DFT results

CrPdTi₂ (space group P4/mmm) was studied in DFT-r2SCAN, where its V/N equals 14.7 Å^3/atom.
Within DFT-r2SCAN, hexagonal Mn₅Si₃ (space group P6₃/mcm) is found to have a formation enthalpy of -0.37 eV/atom. Experimentally, Mn5Si3 (P63/mcm) has a formation enthalpy of -48 kcal/mol (D88, 298 K).
Fe6CoGe (space group R-3m) was studied in DFT-r2SCAN, where its V/N equals 11.8 Å^3/atom.
Within DFT-r2SCAN, Ca₂Sn₃Zn (101̄4) (space group P6₃/mmc) is found to have a γ_surf of 0.68 J m⁻².
monoclinic Cl₆K₂Te (111̄) was studied in r2SCAN+rVV10, where its γ_surf equals 0.24 J m⁻².
Within DFT-HSE06, BiInS₂ (space group P2₁/m) is found to have a D_calc of 6.08 g cm⁻³.
Within DFT-r2SCAN, N₃ScTi₂ (space group P3̄m1) is found to have a net magnetic moment μ of 0.00 Bohr magnetons per atom.
Within DFT-r2SCAN, N₂Sr (space group I4/mmm) is found to have a net magnetic moment μ of 0.00 Bohr magnetons per atom.
Within r2SCAN+rVV10, ordered W₀.₂₅Mo₀.₇₅Se₂ (space group P6̄m2) is found to have a V/N of 20.6 Å^3/atom.
Within derived from G0W0 from HSE06, ordered CdSe₀.₇₅S₀.₂₅ (space group P4̄3m) is found to have a G0W0 correction to the HSE06 band gap of 0.43 eV.
perovskite ErNiO₃ (space group Pnma) was studied in DFT-r2SCAN (remark: 4f moments left out), where its net magnetic moment μ equals 0.20 Bohr magnetons per atom.
Within r2SCAN+D4, ZrVCl6 (space group P-31m) is found to have a compression modulus of 13 GPa.
Mg₃MoN₄ (space group Pmn2₁) was studied in derived from r2SCAN and from the RPA on formation and cohesion (on r2SCAN's orbitals), where its absolute deviation of the functional's formation energy E_f from the RPA value equals 0.14 eV/atom.
CaIn₆Ni₄ (space group I4̄2m) was studied in the RPA on formation and cohesion (on r2SCAN's orbitals) (remark: from fcc In), where its RPA-calculated E_form equals -0.27 eV/atom.
Within DFT-r2SCAN, Sr2CuNiN2 (space group Pmmm) is found to have a net magnetic moment μ of 0.00 Bohr magnetons per atom.
Within DFT-r2SCAN, zinc-blende ZnSe (space group F-43m) is found to have a shear modulus of elasticity of 30.1 GPa and a Young's modulus E of 78.3 GPa. In the lab, it shows a shear modulus of 29.1 GPa and a Young's modulus of 70 GPa.